DFT results

compound  symmetry  case  functional  remark  result  measured
Si7C  Amm2  -3% biaxial strain in the (010) plane  PBEsol  -  average DOS within approximately ±0.2 eV of the Fermi level 0.155 states/eV per atom; strain energy 17.14 meV/atom; average in-plane stress (tensile positive) -4.993 GPa  -
CdSiN2  I-42d  -  PBEsol  without LO-TO splitting  top zone-centre optical mode 895 1/cm  -
C2 Cd1 P1 Ti4  P-6m2, no. 187  -  PBEsol  without LO-TO splitting  top zone-centre optical mode 620 1/cm  -
S1 Sc2  P-3m1, no. 164  +3.6% uniaxial strain along [1-100]  HSE06  without LO-TO splitting  top zone-centre optical mode 334 1/cm  -
As1 Cl6 Na1 Rb2  Fm-3m, no. 225  -  PET-OMat-S+D3(BJ) (machine-learned potential)  -  volume 28 Å^3/atom  -
omega-titanium  -  +2.4% uniaxial strain along [1-100], other dimensions held  HSE06  -  calculated energy gap 0.0 eV  unstrained Ti (hexagonal): band gap = 0 eV (a metal, no gap)
InSn  P4/mmm  +2% uniaxial strain along [100]  SevenNet-0 (machine-learned potential)  -  softest optical mode frequency at q = 0 (negative if unstable) 20.18 1/cm  -
Hg1 Mg1 Se3 Zn1  P3m1, no. 156  -3% biaxial strain in the (11-20) plane  r²SCAN  -  calculated min. direct gap 0.695 eV  -
Mg3 S2 Sn1 Te2  P3m1, no. 156  at 6 GPa  evGW@r2SCAN  -  calculated min. direct gap 2.071 eV  -
Mo1 S1 Se1  Cm, no. 8  -  r2SCAN+D3(BJ)  -  volume 19 Å^3/atom  -
O5 Sc2 Ti1  Cmc2<sub>1</sub>, no. 36  -  MACE-MPA-0 (machine-learned potential)  -  volume 13 Å^3/atom  -
Ag1 Cu1 Sb2  Amm2, no. 38  -  r2SCAN+SOC  -  volume 24 Å^3/atom  -
ordered Sc<sub>0.5</sub>Al<sub>0.5</sub>N  R3m, no. 160  +3% biaxial strain in the (0001) plane, other dimensions held  LDA  -  strain energy 24.75 meV/atom; average in-plane stress (tensile positive) 10.89 GPa  -
Mo2Ga  I4/mmm  -  HSE06  doubtful: it includes the strain energy of another functional's geometry  E<sub>f</sub> -0.1 eV atom⁻¹  -
LiAlC  F-43m  -  PET-OMat-S+D3(BJ) (machine-learned potential)  -  G<sub>H</sub> 135.0 GPa; polycrystalline Young's modulus (Hill) 306.8 GPa; elastic stiffness coefficient c<sub>11</sub> 364.2 GPa; elastic stiffness coefficient c<sub>12</sub> 28.76 GPa; elastic stiffness coefficient c<sub>44</sub> 116.7 GPa; Poisson's ratio ν<sub>H</sub> in the Hill approximation 0.136  -
Al2SSeTe  Cm  -  PET-OMat-S+D3(BJ) (machine-learned potential)  -  K<sub>0</sub> 30 GPa  -
Au1 Cu2 Zn1  Pmmm, no. 47  -  PBEsol  -  average band velocity magnitude at E<sub>F</sub> 9.818 10⁵ m/s; G<sub>H</sub> 38.55 GPa; polycrystalline Young's modulus (Hill) 106.7 GPa; unscreened plasma energy averaged over polarisation directions 8.069 eV; direction-averaged ρλ 8.474 10⁻¹⁶ Ω m²; Poisson's ratio ν<sub>H</sub> in the Hill approximation 0.384  -
Cl1 O2 Pb1 Y1  I4mm, no. 107  -  SevenNet-l3i5 (machine-learned potential)  -  softest optical mode frequency at q = 0 (negative if unstable) 32.42 1/cm  -
Al4 V2 Y1  I4/mmm, no. 139  -  r²SCAN  -  E<sub>f</sub> -0.4 eV atom⁻¹  -
Pb7 Se2 Te5  C2/m, no. 12  -  r²SCAN  -  calculated energy gap 0.8 eV  -
Al1 Co1 Cu1 Ti1  Pmmm, no. 47  -  OFR2  -  average DOS within approximately ±0.2 eV of the Fermi level 0.759 states/eV per atom; average band velocity magnitude at E<sub>F</sub> 3.336 10⁵ m/s  -
Ag1 Ge2 Pd1 Sr1  F222, no. 22  -  PBEsol+DMFT  -  largest persistent d-electron local moment in the paramagnet 0.016 μ_B; largest equal-time local magnetic moment of any d shell 0.674 μ_B; mass enhancement m*/m 1.007  -
Cu2 Ge1 S2 Se2 Zn1  Fmm2, no. 42  -  HSE06  -  E<sub>f</sub> -0.5 eV atom⁻¹  -
antiperovskite tetramanganese nitride  -  at 6 GPa  HSE06  -  volume 13 Å^3/atom  Mn4N (Pm-3m) at ambient pressure: volume = 11.57 Å³/atom (diffraction)